Simulation summary

crystal	space group	case	measured	theory	remark	result
LiZn	R-3m	at 6 GPa	-	AM05	-	mean density of states in a window of roughly ±0.2 eV centred on E_F 0.303 states/eV per atom; Fermi velocity averaged over the Fermi surface 9.940 10⁵ m/s
ordered Ge0.25Si0.75	Cm	uniaxial [100] strain of +1.5%	-	DFT-LDA	-	calculated band gap 0.4 eV
zinc-blende Si0.5Ge0.5	F-43m	(110) plane strained biaxially by +0.8%	-	DFT (PBEsol)	-	atomic volume 21 Å³ per atom
W2S3Se	-	sheet	-	DFT (PBE)	doubtful	ionization potential (IP) 5.3 eV
Al1 Fe3 O6	R3	-	-	DFT (PBEsol)	doubtful	electron effective mass 3.70 m₀
β-Sn3N4	-	(0001) plane strained biaxially by +1%	-	PET-MAD-S 1.6 (machine-learned potential)	-	elastic strain energy 2.267 meV per atom; mean in-plane stress (negative in compression) 2.157 GPa
alpha-Li2O	-	P = 4 GPa	Li2O (Fm-3m) at ambient pressure: volume = 8.22 Å³/atom (diffraction)	rigid-ion Morse (force field)	-	atomic volume 8 Å³ per atom
Pt1 S4 Zr1	P2/m	(100) plane strained biaxially by -0.75%	-	rev-vdW-DF2	-	electron effective mass 0.42 m₀
hcp Co	-	P = 5 GPa	-	MEAM (force field)	without LO-TO splitting	highest phonon wavenumber at q = 0 (without LO–TO splitting) 284 cm-1
AlBAs2	P3m1	-	-	DFT-LDA	-	calculated band gap 0.0 eV
Fe1 Mn2 Na6 O6	C2/c	-	-	PBE+U	-	heat of formation -1.6 eV/atom
Au2 Sr1	P6/mmm	(0001) plane strained biaxially by -1%	-	PBE+D3(BJ)	-	mean density of states in a window of roughly ±0.2 eV centred on E_F 0.325 states/eV per atom; Fermi velocity averaged over the Fermi surface 8.061 10⁵ m/s; elastic strain energy 2.804 meV per atom; mean in-plane stress (negative in compression) -1.764 GPa
O4 Si1 Ti1	C2	-	-	PBEsol+U	doubtful	electron effective mass 7.00 m₀
Ag1 Cl2 Na1	P4/mmm	-	-	DFT (PBEsol)	-	incompressibility 41 GPa
Ge1 In4 La3	I4/mcm	under biaxial strain of +1.5% in the (110) plane, other dimensions fixed	-	DFT (PBEsol)	-	mean density of states in a window of roughly ±0.4 eV centred on E_F 0.640 states/eV per atom; elastic strain energy 4.554 meV per atom; mean in-plane stress (negative in compression) 1.794 GPa
Mn1 O1 S1 Zn1	P3m1	uniaxial [0001] strain of -0.75%	-	DFT (PBE)	-	mean transverse strain ε_trans 0.205 %
O2 Si1	P6422	uniaxial [1-100] strain of -0.75%	unstrained O2 Si1 (P6222): volume = 13.23 Å³/atom (diffraction)	PET-OMAD-S (machine-learned potential)	-	atomic volume 14 Å³ per atom
ordered Ba0.5Sr0.5RuO3	Fm-3m	(111) plane strained biaxially by -0.5%	-	DFT (PBEsol)	-	atomic volume 12 Å³ per atom
ordered In0.5Al0.5Sb	R3m	uniaxial strain ∥ [0001]: -3%, transverse dimensions constant	-	SevenNet-0+D3(BJ) (machine-learned potential)	without LO-TO splitting	highest phonon wavenumber at q = 0 (without LO–TO splitting) 302 cm-1
K2 Ni2 O5 Rb4	P42/mnm	-	-	PBE+U	-	max. atomic spin moment m_s 1.600 Bohr magnetons
Bi3 La1	Pm-3m	-	-	DFT (PBE)	-	incompressibility 52 GPa
Co2 Mn3 Ni1	Cmmm	-	-	PET-OMat-S (machine-learned potential)	-	atomic volume 12 Å³ per atom
Nb2S3Se	-	sheet	-	DFT (PBEsol)	doubtful	vacuum work function 6.0 eV
Cd6 S3 Se2 Te1	Cm	(001) plane strained biaxially by -0.5%	-	r2SCAN meta-GGA	-	electron effective mass 0.12 m₀
Bi2 Ni3 Sn2	Cm	uniaxial [100] strain of +1%	-	optB86b-vdW	-	mean density of states in a window of roughly ±0.2 eV centred on E_F 0.519 states/eV per atom
ordered Hf0.5Ti0.5O2	I41/amd	-	HfTiO4 (orthorhombic alpha-PbO2 type, disordered, Pbcn): formation enthalpy = -2034 kJ/mol, or -3.513 eV/atom (powder, 298 K, oxide-melt solution calorimetry with tabulated oxide enthalpies)	DFT (PBE)	-	heat of formation -3.1 eV/atom
CuCdC2O6	R-3	-	-	MACE-MPA-0 (machine-learned potential)	without LO-TO splitting	highest phonon wavenumber at q = 0 (without LO–TO splitting) 1323 cm-1
Au3 Lu1 Pt1 Zr1	Cm	P = 16 GPa	-	DFT (PBE)	-	D(E_F) 0.343 states/eV per atom
O4 Si1 Zr1	I-4m2	-	O4 Si1 Zr1 (tetragonal, I41/amd): static permittivity = 12	DFT (PBE)	-	static k value 36
Au3 Zn1	Pm-3m	-	-	PET-OMAD-S (machine-learned potential)	-	G_H 23.44 GPa; VRH-averaged elastic modulus E 66.86 GPa; stiffness matrix element C11 175.0 GPa; stiffness matrix element C12 139.2 GPa; stiffness matrix element C44 28.07 GPa; ν_VRH 0.426
Al1 O3 Sc1	Cm	uniaxial [100] strain of -2.4%	-	SevenNet-l3i5 (machine-learned potential)	-	elastic strain energy 2.779 meV per atom; σ (uniaxial, tension positive) -3.295 GPa
As5 Ga5 In1 Sb1	P3m1	-	-	DFT (PBE)	-	atomic volume 26 Å³ per atom